{"compound": "Cr2CuH2", "space_group": "I4/mmm", "method": "PBEsol", "magnetization M [Bohr magnetons per atom]": 0.0}
{"compound": "AlOF", "space_group": "Pmn2_1", "method": "PBE", "E_f [eV/atom]": -3.1}
{"compound": "Ti6ZnAl", "space_group": "P-6m2", "method": "PBE", "theoretical E_gap [eV]": 0.0}
{"compound": "LiAsF6·H2O", "space_group": "Imma", "method": "r²SCAN+rVV10", "magnetization M [Bohr magnetons per atom]": 0.0}
{"compound": "LaBe2H7", "space_group": "P2_1/m", "method": "r2SCAN", "E_f [eV/atom]": -0.3}
{"compound": "ThCo2Ge2", "space_group": "I4/mmm", "method": "r2SCAN", "maximum local moment m_max [μ_B]": 0.99, "saturation magnetisation μ_0M_s [T]": 0.25, "magnitude of the spin polarization at the Fermi level [%]": 7, "FM stabilisation energy against the most favourable competing order [meV per magnetic atom]": 8}
{"compound": "ScMoReOs", "space_group": "F-43m", "method": "r2SCAN", "ρ_calc [g/cm³]": 13.75, "decomposition energy (negative if stable) [meV atom⁻¹]": 125, "E_coh [eV/atom]": 6.51, "density of states at the Fermi energy [per eV per atom]": 0.213}
{"compound": "FeMoF6", "space_group": "P2/c", "method": "r²SCAN+U", "E_f [eV/atom]": -2.7}
{"compound": "RbNbBr3", "space_group": "P6_3/mmc", "method": "r2SCAN", "magnetization M [Bohr magnetons per atom]": 0.0}
{"compound": "ThSnF6", "space_group": "P2", "method": "r2SCAN", "theoretical E_gap [eV]": 4.8}
{"compound": "Cs2BiInCl6", "space_group": "C2/m", "method": "HSEsol", "mean atomic volume [Å^3/atom]": 35}
{"compound": "BiIO4", "space_group": "C2/m", "method": "r²SCAN+rVV10", "mean atomic volume [Å^3/atom]": 15, "measured": "BiIO4 (Pca21): volume 14.96 Å³/atom (296 K, diffraction)"}
{"compound": "LiNi2RhO6", "space_group": "C2/m", "system": "element: Li", "method": "r2SCAN", "average binding energy of the Li atoms [eV/atom]": 4.31, "V_avg for 100% Li extraction [V]": 4.31, "ΔV/V_0 on Li insertion (V_0 = volume of the Li-free host) [%]": 7.2, "decomposition energy after full lithium extraction (negative if stable) [meV atom⁻¹]": 114, "average deinsertion voltage V_av (100% of Li removed) [V]": 4.31}
{"compound": "Fe4BN5", "space_group": "I-4", "method": "r2SCAN", "mean atomic volume [Å^3/atom]": 10}
{"compound": "ThMg4As4", "space_group": "P-3m1", "method": "r²SCAN+rVV10", "E_f [eV/atom]": -0.8}
{"compound": "Ba2PbGeO6", "space_group": "Fm-3m", "system": "ISPIN = 1", "method": "PBE", "K_0 [GPa]": 114}
{"compound": "Ag2GeTe3", "space_group": "Cc", "method": "HSE06", "theoretical minimum direct band gap [eV]": 0.49}
{"compound": "Ce2N", "space_group": "R-3m", "method": "r2SCAN", "magnetization M [Bohr magnetons per atom]": 0.0}
{"compound": "Cs2Ag2HfTe4", "space_group": "P4_2/mcm", "system": "ISPIN = 1", "method": "PBE", "mean atomic volume [Å^3/atom]": 38}
{"compound": "RbCrH2O", "space_group": "Ama2", "method": "HSE06", "theoretical E_gap [eV]": 3.1}
{"compound": "Na2PtAs", "space_group": "Cmcm", "method": "r²SCAN+rVV10", "E_f [eV/atom]": -0.5}
{"compound": "Mo3As2", "space_group": "P4/m", "method": "r2SCAN", "mean atomic volume [Å^3/atom]": 16}
{"compound": "CuCoI3", "space_group": "P6_3", "method": "r²SCAN+U+rVV10", "mean atomic volume [Å^3/atom]": 30}
{"compound": "ThNi8Si5", "space_group": "I4/mcm", "method": "r2SCAN", "magnetization M [Bohr magnetons per atom]": 0.0}